First-principles data

Crystal & Symmetry & System & Functional & Remark & Cell volume per atom [Å³ per atom] & measured \\
\hline
ordered La₃As₁.₅P₀.₅ & Cm & +1.5% uniaxial strain along [100] & DFT (PBEsol) & - & 32.2 & - \\
InGaPAs & Pmm2 & - & hybrid DFT (HSE06) & - & 24.2 & - \\
Na3VS2Se2 & Cmm2 & - & SevenNet-0 (machine-learned potential) & - & 41.9 & - \\
chalcopyrite CGSe & - & +0.75% biaxial strain in the (110) plane & DFT (r2SCAN) & - & 22.0 & unstrained CuGaSe2 (I-42d): volume = 21.76 Å³/atom (293 K, diffraction) \\
Mg₄TaNbN₆ & C2 & - & HISS & - & 12.1 & - \\
ZrTe₂ (zirconium(IV) telluride) & R3̄m & - & optB88-vdW & - & 32.4 & - \\
Ta₂PdAuAl₂ & C2/m & - & SevenNet-l3i5 (machine-learned potential) & - & 16.4 & - \\
PbSnS₂ & Pmmn & - & DFT (r2SCAN) & - & 26.3 & - \\
Pt₃In & Cmmm & - & DFT (PBEsol) & - & 16.0 & Pt3In (Pm-3m): volume = 15.86 Å³/atom (diffraction) \\
SrCa₂As₂ & P3̄m1 & - & r2SCAN+D3(BJ)-ATM & - & 30.1 & - \\
AgCuCdGeS₄ & I4̄ & - & DFT (PBEsol) & - & 20.7 & - \\
CuGePSe & R3m & - & DFT-LDA & - & 19.8 & - \\
SrCaPt₂Mg & Imm2 & - & HISS+SOC & - & 23.4 & - \\
Be4SeTe3 & P-4m2 & - & DFT-LDA & - & 20.1 & - \\
NbSi5C6 & P3m1 & - & DFT (PBEsol) & - & 10.9 & - \\
HfSc₃Ga₄Sb₄ & I4mm & - & DFT (PBEsol) & - & 21.2 & - \\
PbGe₄C & P3m1 & - & DFT-LDA & - & 19.5 & - \\
CTe₂ (carbon ditelluride) & Pa3̄ & - & MACE-MPA-0+D3(BJ) (machine-learned potential) & - & 33.9 & - \\
Rb₃WO₃F₃ & R3 & - & HISS & - & 19.2 & - \\
Hf₂Ge & I4/mcm & -2% biaxial strain in the (001) plane & HISS & - & 18.7 & - \\
Fe₃PdB₂ & Fmm2 & - & HISS & - & 10.1 & - \\
PtS₂ (platinum disulphide) & P6₃mc & - & DFT-LDA & - & 18.2 & PtS2 (P-3m1): volume = 18.26 Å³/atom (diffraction) \\
MgZn₄SeS₂Te₂ & Cm & - & hybrid DFT (HSE06) & - & 24.6 & - \\
Ca₂BiSb₂ & Immm & - & DFT (r2SCAN) & - & 30.5 & - \\
InAl₂PAs₂ & Immm & - & vdW-DF3-opt2 & - & 19.3 & - \\
AgAlS2 & P-4m2 & at 1 GPa & r2SCAN+D3(BJ)-ATM & - & 20.7 & AgAlS2 (P3m1) at ambient pressure: volume = 18.14 Å³/atom (diffraction) \\
ordered Zr₀.₅Ti₀.₅Se₂ & P2/m & - & BEEF-vdW & doubtful: it relaxed to a cell whose proportions differ from the given one's by over 8% & 26.0 & volume = 23.13 Å³/atom (diffraction) \\
TiNiCuAl & F-43m & -0.5% biaxial strain in the (001) plane & EAM (force field) & - & 14.2 & - \\
Ti6Si2P & P-62m & - & MS-PBEl & - & 15.4 & - \\
LaMoN3 & Cmcm & - & AM05 & - & 14.8 & - \\
SeS₂ (selenium disulphide) & C2 & +1% uniaxial strain along [010] & BEEF-vdW & doubtful: it relaxed to a cell whose proportions differ from the given one's by over 8% & 32.3 & - \\
SrCuAsF & P4/nmm & - & DFT (r2SCAN) & - & 18.1 & - \\